According to HSE06, the Mg-Rh-Al compound MgRh2Al in Fm-3m has an average volume per atom of 13.7 Å³ per atom.
At the optB88-vdW level, the Lu-Nb-Al compound LuNbAl4 in F-43m shows an average volume per atom of 17.4 Å³ per atom.
At the r2SCAN level, the indium gallium nitride In3Ga2N5 in I-4m2 shows an average volume per atom of 13.8 Å³ per atom.
According to PET-OMAD-S (machine-learned potential), MgCsRbBrCl3 in I4mm (+3% (001) biaxial strain) has an average volume per atom of 31.7 Å³ per atom.
At the GAM level, Pb4SSe2Te in P-4m2 shows an average volume per atom of 43.6 Å³ per atom.
At the LDA level, HfZrSnS6 in R3 shows an average volume per atom of 21.3 Å³ per atom.
At the PET-OMat-S (machine-learned potential) level, the La-Li-Zn-Al compound LaLiZn2Al in Imm2 shows an average volume per atom of 20.5 Å³ per atom.
According to HSE06, Ca4TeSBr2 in P2/m has an average volume per atom of 27.7 Å³ per atom.
At the r2SCAN+D3(BJ) level, ZrAuF6 in P-1 shows an average volume per atom of 15.1 Å³ per atom.
At the r2SCAN level, the vanadium palladium silver sulfide V2PdAgS4 in P-3m1 shows an average volume per atom of 16.5 Å³ per atom.
According to HSE06+D3, 3R-MoS2 (uniaxial [1-100] strain of -1%) has an average volume per atom of 17.5 Å³ per atom. Experiment gives unstrained MoS2 (R3m) a volume of 17.61 Å³/atom (diffraction).
According to PBEsol, the rubidium yttrium tin bromide RbYSnBr6 in P312 has an average volume per atom of 39.1 Å³ per atom.
According to mBEEF, the Cu-In compound Cu3In in Pm-3m has an average volume per atom of 13.5 Å³ per atom.
At the PET-OMat-S (machine-learned potential) level, the nickel gallium germanide Ni4GaGe3 in Im-3m shows an average volume per atom of 12.9 Å³ per atom.
At the PET-OMAD-S (machine-learned potential) level, trigonal BaSi2 in P-3m1 (at 1 GPa) shows an average volume per atom of 24.1 Å³ per atom. As measured, BaSi2 (P-3m1) at ambient pressure has a volume of 25.20 Å³/atom (diffraction).
According to WC, the copper arsenide Cu3As in Pm-3m has an average volume per atom of 23.2 Å³ per atom. When Cu3As (P-3c1) is measured, the volume is 13.48 Å³/atom (diffraction).
According to r2SCAN, the thallium cadmium rhodium chloride TlCdRhCl6 in P312 (+0.5% (10-10) biaxial strain) has an average volume per atom of 28.7 Å³ per atom.
At the HSE06 level, the Y-Ni-In compound YNi2In4 in I4/mmm shows an average volume per atom of 19.6 Å³ per atom.
At the r2SCAN+D4 level, T′-CuLa2O4 in I4/mmm (+2% (110) biaxial strain) shows an average volume per atom of 14.7 Å³ per atom. Experimentally, unstrained CuLa2O4 (Cmce) has a volume of 13.63 Å³/atom (diffraction).
At the r2SCAN level, the iridium boride Ir2B in P6_3/mmc shows an average volume per atom of 11.8 Å³ per atom.
At the PBEsol level, Hg3Zn3Se4Te2 in Cm (at 1.5 GPa) shows an average volume per atom of 26.6 Å³ per atom.
At the PET-OMAD-S (machine-learned potential) level, MgAl2O4 spinel in Fd-3m (-3% biaxial strain in the (110) plane) shows an average volume per atom of 9.2 Å³ per atom. As measured, unstrained MgAl2O4 (Fd-3m) has a volume of 9.42 Å³/atom (diffraction).
According to PET-MAD-S 1.6 (machine-learned potential), the Zn-Ti-Ga compound ZnTiGa2 in P4/mmm has an average volume per atom of 14.9 Å³ per atom.
According to PBEsol, CaLaPdCu in Amm2 has an average volume per atom of 23.6 Å³ per atom.
According to SOGGA11, the scandium hafnium sulfide ScHfS in P4/nmm has an average volume per atom of 20.5 Å³ per atom.
According to AM05, the lanthanum copper indium oxide LaCu2InO4 in P-3m1 (-3% (0001) biaxial strain) has an average volume per atom of 15.4 Å³ per atom.
At the r2SCAN level, Ni2In-type Co2Ge shows an average volume per atom of 11.2 Å³ per atom.
At the LDA level, the zirconium lead germanide Zr4PbGe in Imma shows an average volume per atom of 20.7 Å³ per atom.
At the PBEsol level, Ge5SiN8 in F-43m (-1.5% (111) biaxial strain) shows an average volume per atom of 9.4 Å³ per atom.
According to HSE06, the cobalt platinum boride CoPtB2 in Amm2 has an average volume per atom of 9.1 Å³ per atom.
At the r2SCAN level, the V-Pd-Cu-Au compound V6Pd2CuAu in Amm2 (uniaxial [001] strain of -1%) shows an average volume per atom of 13.8 Å³ per atom.
According to WC, Ba2Ca2Sb2O in I4/mmm has an average volume per atom of 29.4 Å³ per atom.